Computed values

DFT (r2SCAN) gives ZrAuGe2 (space group P4/nmm) an electronic density of states near the Fermi level (within about 0.2 eV) of 0.412 states/eV per atom.
r²SCAN+SOC gives TiPd7 (space group Fm-3m) an electronic density of states near the Fermi level (within about 0.2 eV) of 0.990 states/eV per atom.
PET-OMat-S (machine-learned potential) predicts that tetragonal RuIrLa4Ca4 (space group I4/mmm) (-0.5% (001) biaxial strain) has a strain energy of 0.527 meV per atom and a ⟨σ_∥⟩ (tension positive) of -0.447 GPa.
PET-OMAD-S (machine-learned potential) gives tetragonal BeMgGe2P4 (space group I-4) (-1% (110) biaxial strain) a strain energy of 1.769 meV per atom and a ⟨σ_∥⟩ (tension positive) of -1.489 GPa.
DFT (r2SCAN) predicts that hexagonal-diamond Ge (space group P63/mmc) (+2.4% biaxial strain in the (11-20) plane, other dimensions held) has an avg. NN distance r_NN of 2.481 angstrom, a min. Ge–1NN distance of 2.481 angstrom and a maximum distance from Ge to its first-shell neighbors of 2.522 angstrom.
PBEsol+SOC predicts that orthorhombic MoTiV2S8 (space group Pmm2) has an electronic density of states near the Fermi level (within about 0.4 eV) of 0.527 states/eV per atom, a largest on-site spin moment of 0.756 Bohr magnetons and a magnitude of the largest atomic orbital magnetic moment of 0.002 Bohr magnetons.
hybrid DFT (HSE06) predicts that tetragonal Sn2AgMgSr (space group I-4m2) (-1.5% axial strain in the [001] direction) has an electronic density of states near the Fermi level (within about 0.2 eV) of 0.195 states/eV per atom, a strain energy of 1.679 meV per atom and a uniaxial normal stress (compression negative) of -1.307 GPa.
DFT (PBEsol) predicts that In2Ga2N3As (space group P3m1) has a formation energy per atom of -0.09 eV/atom.
DFT (r2SCAN) gives tetragonal TaHfGe (space group I4/mmm) an electronic density of states near the Fermi level (within about 0.4 eV) of 0.420 states/eV per atom.
hybrid DFT (HSE06) predicts that orthorhombic Rh2Y2Mg (space group Immm) (P = 6 GPa) has a cell volume per atom of 19.6 Å3/atom.
HSE06+D3(BJ) predicts that monoclinic ordered Hf0.5Ti0.5SeTe (space group P2/m) has a cell volume per atom of 24.4 Å3/atom.
As measured, In0.25Ga0.75N (alloy, wurtzite, P63mc) has a band gap of 2.71 eV (film, spectroscopic ellipsometry). MN15-L gives tetragonal ordered In0.25Ga0.75N (space group P-4m2) a theoretical smallest valence-to-conduction band gap at the same k-point of 1.152 eV.
hybrid DFT (HSE06) predicts that cubic ordered Ba0.25Sr0.75O (space group Pm-3m) (+2% (001) biaxial strain) has a theoretical band-gap energy of 3.76 eV.
When MgSiN2 (Pna21) at ambient pressure is measured, the band gap is 5.6 eV (X-ray emission and absorption). mBEEF predicts that tetragonal MgSiN2 (space group I-42d) (P = 15 GPa) has a theoretical band-gap energy of 4.35 eV.
rVV10 gives rhombohedral ordered Hf0.25Zr0.75I2 (space group R3m) an electron effective mass of 0.53 m₀.
GFN1-xTB (tight binding) predicts that monoclinic In6P4SbAs (space group Cm) has a cell volume per atom of 27.9 Å3/atom.